DFT results

YRuO<sub>3</sub> in Pnma, #62, (100) slab, 8.7 Å thick film by DFT-HSE06 → largest on-site spin moment 0.688 Bohr magnetons
Mg2MnSe3 in Cm by rMS-RPBEl (remark: not the ground state) → largest on-site spin moment 4.420 Bohr magnetons
rutile vanadium(IV) oxide by DFT-HSE06 → largest on-site spin moment 1.028 Bohr magnetons
Na2TlFeO4 in P2/m, no. 10 by DFT (LDA) → largest on-site spin moment 3.813 Bohr magnetons
BaPbFeNbO<sub>6</sub> in F-43m, #216 by DFT (LDA) → largest on-site spin moment 3.714 Bohr magnetons
silicon dioxide in Ibam, #72, rhenium-for-silicon substitution (ReSi) (site 1 of 2), 1/12 substitution by DFT-HSE06 (remark: doubtful: two programs disagree under PBEsol) → largest on-site spin moment 0.532 Bohr magnetons
Ba2LaRuO6 in R-3, no. 148 by r2SCAN+D3(BJ) (remark: not the ground state) → largest on-site spin moment 1.819 Bohr magnetons; vs lab value: Ba2LaRuO6 (P-1): ordered moment = 1.96 μB (powder, for Ru, neutron diffraction)
Cs<sub>2</sub>LiFeCl<sub>6</sub>, (110) thin film, ≈14 Å thick, Cl → F substitution at the outermost Cl sites by DFT-PBEsol → largest on-site spin moment 3.876 Bohr magnetons
Mn<sub>2</sub>GeI<sub>6</sub> in P-31m, #162 by HSEsol (remark: not the ground state) → largest on-site spin moment 4.533 Bohr magnetons
elemental iron in Fm-3m, #225, (111) slab, 7.9 Å thick film by rMS-RPBEl (remark: doubtful) → largest on-site spin moment 2.887 Bohr magnetons
PbMn2Br6 in C2/m by r2SCAN+rVV10 → largest on-site spin moment 4.516 Bohr magnetons
ordered In<sub>0.125</sub>Al<sub>0.875</sub>As in Pmm2, #25, neutral arsenic vacancy defect (VAs) (site 2 of 6), 32-atom simulation cell by DFT-PBEsol → largest on-site spin moment 0.069 Bohr magnetons